Simulation summary

crystal, symmetry, system, measured, theory, remark, result
GeBi2S2Te2, -, 2D form, -, HSE03, "doubtful: the step to a band edge, which was taken from another method's bands, may not hold here", computed widest gap near the Fermi level 0.215 eV; computed gap between filled and empty levels 0.215 eV
silicon-I, -, -, band gap 1.1 eV (diamond cubic), HSE06, -, computed widest gap near the Fermi level 1.225 eV; computed gap between filled and empty levels 1.225 eV
GeSiO4, "P2_1, monoclinic", "neutral O monovacancy (V_O) (site 3 of 4), simulation box of 24 atoms", -, HSE06@PBE, -, computed widest gap near the Fermi level 6.014 eV; computed gap between filled and empty levels 6.014 eV
Hf2S3Se, "P3m1, trigonal", "neutral Se monovacancy (V_Se), simulation box of 24 atoms", -, GGA-PBEsol, -, computed widest gap near the Fermi level 0.880 eV; computed gap between filled and empty levels 0.000 eV
WMoS4, -, "vanadium substituting for Mo in a sheet, in-plane strain εxx = εyy = +2%, 25% V", -, HSE06, doubtful, computed widest gap near the Fermi level 0.668 eV; net spin moment of the cell 1 μB; largest spin moment on one atom 0.781 μB
Ge3Si3N8, R-3m, -, -, PBE+D3(BJ), -, computed widest gap near the Fermi level 1.758 eV; computed gap between filled and empty levels 1.758 eV
MgNiO2, "R-3m, rhombohedral", -, -, HSE06, -, computed widest gap near the Fermi level 4.591 eV; computed gap between filled and empty levels 4.591 eV; largest spin moment on one atom 1.704 μB
BeZnO2, "P3m1, trigonal", "Al substituting for Zn (Al_Zn), on 1 of 9 sublattice sites", -, mBJ, -, computed widest gap near the Fermi level 3.611 eV; computed gap between filled and empty levels 0.000 eV